First-principles data

Q: What does DFT (PBEsol) give for Na₃Br₂Cl (Cmcm)?
A: The εs is 6.6.

Q: What does r2SCAN meta-GGA give for post-perovskite magnesium metagermanate?
A: The εs is 20.5.
As measured, MgGeO3 (Pbca) has a static permittivity of 6.8 (polycrystal, microwave dielectric measurement).